* ordered Sc0.75Al0.25N in Cmmm, orthorhombic: MACE-MPA-0+D3(BJ) (machine-learned potential) bulk modulus B0 237 GPa
* Rb4GaTaF12 in P-3m1, trigonal: DFT (PBEsol) bulk modulus B0 14 GPa
* PrMnCo in Ima2, orthorhombic: MACE-MPA-0 (machine-learned potential) (remark: doubtful: it relaxed to a cell whose proportions differ from the given one's by over 8%) bulk modulus B0 76 GPa
* Zn2InVAs4 in I-4, tetragonal: PET-OMAD-S (machine-learned potential) bulk modulus B0 65 GPa
* Li2Pt in P6/mmm, hexagonal: DFT (r2SCAN) bulk modulus B0 69 GPa
* rock-salt AlN: MACE-MPA-0 (machine-learned potential) bulk modulus B0 249 GPa [expt.: bulk modulus 295 GPa (powder, diamond anvil cell equation of state)]
* rock-salt KCl in Fm-3m: SevenNet-0 (machine-learned potential) bulk modulus B0 13 GPa [expt.: bulk modulus 18 GPa (298 K)]
* ordered GaSb0.25As0.75 in P-43m, cubic, lattice fixed to that of In4SbAs3: DFT (PBEsol) bulk modulus B0 19 GPa
* In6GaAlN8 in Pm, monoclinic: PET-OMAD-S (machine-learned potential) bulk modulus B0 141 GPa
* Ru3Cu3Al2 in R-3m, rhombohedral: PET-OMat-S (machine-learned potential) bulk modulus B0 183 GPa
* WO2 in P6_3/mmc, hexagonal: PBE+D3(BJ) bulk modulus B0 110 GPa
* InGaPSb in P3m1: DFT (PBE) bulk modulus B0 49 GPa